First-principles data

monoclinic LaPO<sub>4</sub>
functional: HSE06
heat of formation: -3.19 eV atom⁻¹
experimental value: formation enthalpy -1994 kJ/mol (powder, 298 K, oxide melt solution calorimetry)

NaI (Fm-3m)
functional: LDA
frequency of the highest optical mode at Γ with LO–TO splitting: 180 cm-1
ω<sub>LO</sub>(q → 0): 180 cm-1
experimental value: zone-centre LO phonon 176 cm⁻¹ (NaCl type)

BaSO4 (Pnma)
functional: r²SCAN+D3
remark: of the electrons alone, at long wavelengths
index of refraction: 1.66
optical anisotropy Δn: 0.0152
experimental value: refractive index 1.637 (single value), size of the birefringence 0.012 (barytes, at 589 nm, gamma minus alpha)

GaYBa<sub>2</sub>Te<sub>5</sub> (Cmc2<sub>1</sub>)
functional: HSE06+D3
atomic volume: 33.4 A^3/atom
experimental value: volume 34.73 Å³/atom (153 K, diffraction)

SmPd2Al3 (P6/mmm)
functional: revPBE
longitudinal wave velocity v<sub>l</sub>: 5.24 km/s
transverse acoustic velocity: 2.94 km/s
Debye temperature: 368 K

scheelite-type MoBaO<sub>4</sub>
functional: PBE+U
remark: without LO-TO splitting
maximum zone-center phonon frequency (no LO-TO splitting): 876 cm-1
experimental value: highest zone-centre phonon 892 cm⁻¹ (spontaneous Raman)

Mo<sub>3</sub>K<sub>2</sub>O<sub>10</sub> (C2/c)
functional: r²SCAN+D3
lattice constant a: 13.897 angstrom
b-axis lattice constant: 7.823 angstrom
c-axis length: 8.850 angstrom
unit cell parameter beta: 99.22 deg

NaInTe<sub>2</sub>O<sub>6</sub> (Pbca), on the r2SCAN structure
functional: DD-r²SCANH with spin-orbit coupling
calculated smallest direct gap: 5.35 eV

B2 OsTi (Pm-3m), on the r2SCAN structure
functional: RPA
cohesive energy E<sub>coh</sub>: 7.35 eV atom⁻¹

half-Heusler LiCdP (F-43m)
functional: HSE06+D3
heat of formation: -0.56 eV atom⁻¹

rock-salt BaSe
functional: AM05
heat of formation: -2.05 eV atom⁻¹
experimental value: formation enthalpy -89 kcal/mol (298.15 K)

aragonite-type SrCO<sub>3</sub>
functional: revTPSS
rigidity modulus μ of the isotropic aggregate: 31.1 GPa
polycrystalline Young's modulus E: 79.4 GPa
isotropic Poisson ratio ν: 0.276
elastic stiffness constant C<sub>11</sub>: 68.0 GPa
elastic stiffness constant C<sub>12</sub>: 30.6 GPa
elastic stiffness constant C<sub>13</sub>: 40.3 GPa
experimental value: shear modulus 32 GPa (strontianite (aragonite type), single crystal, 298 K, aggregate from single-crystal stiffnesses, Brillouin spectroscopy)

CeN (Fm-3m)
functional: SCAN
heat of formation: -1.71 eV atom⁻¹
experimental value: formation enthalpy -326.4 kJ/mol, or -1.6912 eV/atom (298 K)

GaCr<sub>2</sub>C (P6<sub>3</sub>/mmc)
functional: r²SCANh
heat of formation: -0.04 eV atom⁻¹

SnGaKSe<sub>4</sub> (I222)
functional: rev-vdW-DF2
lattice constant a: 6.486 angstrom
b-axis lattice constant: 8.145 angstrom
c-axis length: 8.151 angstrom

CdSiP<sub>2</sub> chalcopyrite
functional: HSE06
remark: the highest polar mode's
TO phonon wavenumber at the Brillouin zone centre: 490 cm-1